Computed values

CrB-type CaSi (Cmcm), (100) face, 6.7-Å-thick slab
functional: PET-OMat-S (machine-learned potential)
surface energy: 0.91 J/m²

Cr2IBr5, sheet
functional: vdW-DF2
largest spin moment on one atom: 2.877 μB

Cu$_3$AgI$_4$ (P$\bar{4}$3m), Zn substitutional on Ag, 1-in-4 replacement
functional: GGA-PBEsol
substitution energy: 1.04 eV

face-centered cubic Mg
functional: GGA-PBE
density of states within about 0.4 eV of the Fermi level: 0.458 states/eV per atom

ordered CuS$_{0.5}$Te$_{0.5}$ (P4mm), free-standing 2D crystal, 2L
functional: PBE+D3(BJ)
remark: doubtful
work function: 4.83 eV

Mg$_2$ZnO$_3$ (P$\bar{3}$m1), (11$\bar{2}$0) face, 6.0-Å-thick slab
functional: GGA-PBEsol
ionization potential: 4.82 eV

Mg$_6$CdHgZn$_4$O$_{12}$ (P1)
functional: GGA-PBEsol
formation energy: -1.95 eV per atom

GeSiO4 (C2221), neutral Si-on-Ge antisite, 24-atom cell, from the pure elements
functional: GGA-PBEsol
formation energy: -3.47 eV

BiRuO3 (R3c), Pb substituting for Bi, 1 in 6
functional: PET-OMAD-S (machine-learned potential)
substitution energy: 0.02 eV

Cd$_2$MgZnSe$_4$ (Pm)
functional: r²SCAN
remark: doubtful: it includes the strain energy of another functional's geometry
formation energy: -0.94 eV per atom

PtNiGeSi (Pmn2$_1$), (100) face, 3.5-Å-thick slab
functional: GGA-PBE
density of states within about 0.2 eV of the Fermi level: 0.654 states/eV per atom

KFe2As2 (I4/mmm), (101) surface, 3.6 Å film
functional: GGA-PBE
work function: 4.25 eV

CrSiTe$_3$, free-standing 2D crystal
functional: revPBE
electron affinity: 4.32 eV

4H-CdI$_2$ (P6$_3$mc), free-standing 2D crystal, 1 monolayer
functional: LDA (VWN)
calculated band gap: 2.26 eV
experimental value: bulk CdI2 (P63mc): band gap 3.47 eV (an indirect gap, at an unstated temperature, from the absorption edge)

PdTaNbS$_6$ (Cm), neutral Ta interstitial, 27-atom supercell
functional: PBE+D3(BJ)
largest shift of a host atom: 0.145 Å

BN (Fmm2), free-standing 2D crystal, 4L
functional: GGA-PBE
ionization potential: 5.69 eV

ordered Sn$_{0.5}$Ge$_{0.5}$O$_2$ (P2/c), (001) face, 5.1-Å-thick slab
functional: PBE+D3(BJ)
remark: doubtful: it includes the strain energy of another functional's geometry
surface energy: 1.16 J/m²

ordered Zr$_{0.5}$Ti$_{0.5}$N (R$\bar{3}$m), neutral O in an interstitial position, 28-atom supercell
functional: DFT-LDA
density of states within about 0.4 eV of the Fermi level: 0.351 states/eV per atom

In$_6$PAs$_5$ (P3m1)
functional: PBE0
calculated widest gap near the Fermi level: 1.106 eV
calculated gap between filled and empty levels: 1.106 eV

KLuF4 (R-3m), (11-20) surface, 7.7 Å film
functional: optB88-vdW
calculated band gap: 5.87 eV

B$_3$NP$_2$ (Imm2), (100) face, 9.0-Å-thick slab
functional: revPBE
ionization potential: 5.57 eV

Fe3CoNi2 (P4/mmm), Zn substituting for Ni, 25% Zn
functional: revPBE
density of states within about 0.4 eV of the Fermi level: 1.011 states/eV per atom
spin polarisation near the Fermi level: -32.24 %
net spin moment of the cell: 19.39 μB
largest spin moment on one atom: 2.565 μB

Sc$_2$InN$_3$ (C2/m), (100) face, 14.4-Å-thick slab
functional: GGA-PBE
work function: 3.99 eV

L1₁-ordered PtCu, neutral antisite Pt on the Cu sublattice, 32-atom supercell
functional: GGA-PBE
mean outward shift of the defect site's first shell of neighbours: 0.025 Å
largest shift of a host atom: 0.051 Å

InGa$_3$Al$_2$N$_6$ (P3m1), O substitutional on N (next to 3 Ga and 1 In), 1-in-18 replacement
functional: GGA-PBEsol
lattice constant a: 3.206 Å
lattice constant c: 15.94 Å
mean distance from the doped site to its 4 nearest neighbours: 2.086 Å
change in volume per atom: 0.879 %

Cu (Fm-3m)
functional: r2SCAN+D3(BJ)
calculated band gap: 0.00 eV
experimental value: band gap 0 eV (a metal, no gap)

RhNiAl$_2$ (P4/mmm), neutral antisite Ni on the Al sublattice, 32-atom supercell
functional: GGA-PBEsol
density of states within about 0.4 eV of the Fermi level: 0.449 states/eV per atom

Lu$_2$AlGaO$_6$ (R3)
functional: PBE+D3(BJ)
remark: doubtful: it includes the strain energy of another functional's geometry
energy of mixing from LuAlO3 and LuGaO3 in the R32 structure: -3.868 meV/atom

baddeleyite-type HfO$_2$, (010) face, 10.3-Å-thick slab
functional: GGA-PBEsol
electron affinity: 1.74 eV
experimental value: HfO2 (phase not stated): electron affinity 2.7 eV

Ti$_3$Nb$_3$Bi$_2$ (R32)
functional: GGA-PBEsol
remark: without LO-TO splitting
highest zone-center phonon frequency: 240 cm⁻¹

Hf$_3$ZrW$_2$N$_6$ (R3)
functional: SevenNet-0 (machine-learned potential)
formation energy: -1.02 eV per atom

LaYN$_2$ (P4/mmm)
functional: HSEsol
calculated band gap: 0.48 eV